Simulation summary

In the lab, MgGeN2 (Pna21) shows a band gap of 4.28 eV (film, optical transmittance).
Q: What does r2SCANh give for magnesium germanium nitride in I-42d?
A: The computed energy gap is 3.97 eV.

Task: estimate the r2SCAN+rVV10 result for ScLiRb2I6 in Fm-3m.
Answer: cell volume per atom 38.7 Å³ per atom

Task: estimate the the RPA on formation and cohesion (on PBEsol's orbitals) result for Sn2AgLi2 in I41/amd (remark: from white Sn).
Answer: E_f (RPA) -0.34 eV per atom

Task: estimate the r2SCAN+rVV10 result for Cu3NaI4 in P-43m.
Answer: volumetric mass density 5.00 g cm⁻³ and cohesive energy per atom 2.83 eV per atom